1. SnGeSi$_2$O$_8$ in #1: GGA-PBEsol mean atomic volume 17.0 Å^3/atom
2. ScInN$_2$ in #166, C$_\text{N}$ defect (next to 6 In), 6.25% C: GGA-PBEsol theoretical widest DOS gap near the Fermi level E$_F$ 0.598 eV, theoretical gap between the highest occupied and lowest unoccupied levels 0.000 eV
3. W$_3$MoO$_{12}$ in #99, N$_\text{O}$ defect (site 5 of 6), 8.33% N: GGA-PBEsol total spin moment per cell 0.926 Bohr magnetons
4. ScTaO$_4$ in #15, Ti$_\text{Sc}$ defect, 1 in 4: GGA-PBE total spin moment per cell 1 Bohr magnetons, highest spin moment of any atom 0.681 Bohr magnetons
5. MoH in #131: GGA-PBE mean density of states in a window of roughly ±0.4 eV centred on E$_F$ 0.573 states/eV per atom
6. GaAlPSb in #25, neutral Ga$_\text{Al}$ defect, 32-atom cell, from the pure elements: GGA-PBE formation energy 0.21 eV
7. Mo$_2$S$_3$Te, 2D slab: r²SCAN IP 5.60 eV
8. MgInAlO4 in R3m, Ge substituting for Al, 1 in 4: MACE-MPA-0 (machine-learned potential) substitution energy 4.59 eV
9. alpha-Ga2O3 in R-3c, (0001) surface, 6.8 Å film: DFT-LDA theoretical band gap 2.79 eV [experimental value: bulk Ga2O3 (α, corundum, R-3c): band gap 5.1 eV]
10. In in I4/mmm, (100) surface, 16.8 Å film: DFT-LDA E$_{vac}$ − E$_F$ 4.11 eV [experimental value: In (I4/mmm): work function 4.1 eV (approximate)]
11. ScZnAlO$_4$ in #160, neutral Zn$_\text{i}$ defect, 28-atom cell: GGA-PBEsol largest displacement magnitude among host-lattice atoms 0.370 Å
12. NaAgCo$_2$O$_4$ in #12, (0 1 0)-oriented surface, 5.7 Å film: GGA-PBE (remark: doubtful: the cell isn't fully relaxed) surface energy σ 1.31 J/m²
13. FeNiB$_2$ in #31, (0 1 0)-oriented surface, 10.4 Å film: GGA-PBE (remark: doubtful) mean density of states in a window of roughly ±0.2 eV centred on E$_F$ 0.768 states/eV per atom
14. MgZnO$_2$ in #166, (10$\bar{1}$0)-oriented surface, 4.3 Å film: GGA-PBEsol theoretical E$_g$ (direct) 0.893 eV [experimental value: MgZnO2 (alloy, P63mc): band gap 4.5 eV (film)]
15. Ta$_2$VCo$_6$Ni$_3$ in #160: GGA-PBEsol net magnetic moment μ 0.15 μB per atom
16. Hf$_2$TiVO$_8$ in #8: PET-OMat-S+D3(BJ) (machine-learned potential) mean atomic volume 13.3 Å^3/atom
17. Si$_6$CSn$_5$ in #8: GGA-PBE mean atomic volume 22.3 Å^3/atom
18. β-FeB, (0 0 1)-oriented surface, 8.0 Å film: PW91 E$_{vac}$ − E$_F$ 4.76 eV [experimental value: FeB (Pnma): work function 3.6 eV]
19. Sn$_2$CdSeTe$_2$ in #11: GGA-PBE smallest interatomic separation 2.858 Å
20. MoTi₃CN in C2: GGA-PBE theoretical band gap 0.00 eV
21. Cd$_3$Hg$_3$Se$_2$Te$_4$ in #1, I$_\text{Se}$ defect (site 1 of 2), 1 in 4: r²SCAN lattice parameter a 4.634 Å, unit-cell edge length b 7.969 Å, c 12.13 Å, avg. dopant–NN distance (4 neighbors) 3.155 Å, lattice volume change on a per-atom basis 4.270 %
22. cubic SnTe, (0 0 1)-oriented surface, 12.6 Å film: PET-OMat-S (machine-learned potential) surface energy σ 0.11 J/m²
23. Sc$_2$TaNbO$_8$ in #65: GGA-PBE formation energy from the elements -3.08 eV atom⁻¹
24. Ga$_6$Te$_3$SeS$_2$, 2D slab: GGA-PBE average nearest-neighbour interatomic distance 2.507 Å, out-of-plane distance between the outermost atoms 4.942 Å, lattice parameter a 6.796 Å, average distance between Se and its 3 nearest neighbours 2.563 Å, average distance between S and its 3 nearest neighbours 2.436 Å